Simulation summary

NiAl2 [P-3m1] was studied in PBEsol, where its D(E) averaged from about 0.2 eV below to about 0.2 eV above EF equals 0.421 states/eV per atom.
Ag1 O3 W1 [Pm-3m, cubic] was studied in PBE (remark: doubtful), where its D(E) averaged from about 0.2 eV below to about 0.2 eV above EF equals 0.229 states/eV per atom.
Within WC, PbSrTi2O6 [P4mm] is found to have a mh* (harmonic average over directions) of 1.488 m_e.
Al3 Ga2 N6 Y1 [P3m1, trigonal] (-1.2% (0001) biaxial strain) was studied in PET-OMat-S (machine-learned potential), where its energy relative to the unstrained structure equals 4.667 meV per atom and its average in-plane stress (σxx + σyy)/2 (tensile > 0) equals -6.346 GPa.
magnesium monoxide (MgO) [F-43m, cubic] was studied in HSE06@PBE, where its theoretical band-gap energy equals 5.21 eV. Measurements on MgO (rock salt, Fm-3m) find a band gap of 7.83 eV.
Within GFN1-xTB (tight binding), ordered Sn0.125Si0.875C [Cm, monoclinic] (+1% (001) biaxial strain) is found to have a theoretical minimum direct band gap of 2.122 eV.
C3 N1 Sc5 [P63mc, hexagonal] (at p = 6 GPa) was studied in PBEsol, where its theoretical band-gap energy equals 0.00 eV.
Within SevenNet-l3i5 (machine-learned potential), Fe7 N2 Ni1 [P4/mmm, tetragonal] is found to have a ΔHf of -0.07 eV per atom.